Computed values

Crystal  Symmetry  Case  Theory  Formation energy from the elements [eV/atom]  experiment
Li2Pt3Cu  No. 194  -  r2SCAN  -0.47  -
Al3O4F  P-3  -  r2SCAN+rVV10  -3.43  -
LiZrRhIn  No. 216  -  r2SCAN  -0.60  -
MgF2  I4/m  -  HSE06  -3.64  MgF2 (P42/mnm): formation enthalpy -1124 kJ/mol (298 K, experimental value from the JANAF tables)
Os2HfGe  Fm-3m  no spin  r2SCAN  -0.31  -
PdAuF5  No. 2  -  r2SCAN  -1.28  -
AgAlS2  No. 156  -  PBE  -0.70  -
RbPO3  No. 63  -  r2SCAN  -2.38  RbPO3 (P21/c): formation enthalpy -1237 kJ/mol (298.15 K, National Bureau of Standards evaluation of decomposition pressures)
IrSi3BP4  P1  -  PBE  -0.34  -
TiBe2C2  No. 139  -  r2SCAN  -0.11  -
Ti2SiO5  I41/amd  -  r2SCAN+U  -3.16  -
KFePtF6  No. 216  -  r2SCAN+U  -2.17  -
Y3Rh2As2  R-3m  -  PBE  -1.06  -
(PCl3)(P4O9)  Cm  -  r2SCAN  -1.73  -
RhSn4  No. 142  -  r2SCAN  -0.20  -
Pd3Pt2In6  P4/mmm  -  PBE  -0.45  -
SrCd2I6  No. 164  -  HSE06+D3  -1.06  -
Cs2FeTiO4  No. 82  -  PBE  -2.00  -
cubic K2SnBr6  -  -  r2SCAN  -1.35  K2SnBr6 (phase not stated): formation enthalpy -1218 kJ/mol, or -1.4026 eV/atom (298 K)
TlBi3O4I2  No. 38  -  r2SCAN+rVV10  -1.15  -
TlIr3S5  No. 12  -  r2SCAN+rVV10  -0.41  -
Na3Pt13B2  No. 191  -  r2SCAN  -0.27  -
LuCoO3  No. 62  -  r2SCAN+U+rVV10  -2.50  -
Mg6ZnMnO8  No. 123  -  r2SCAN+U  -2.72  -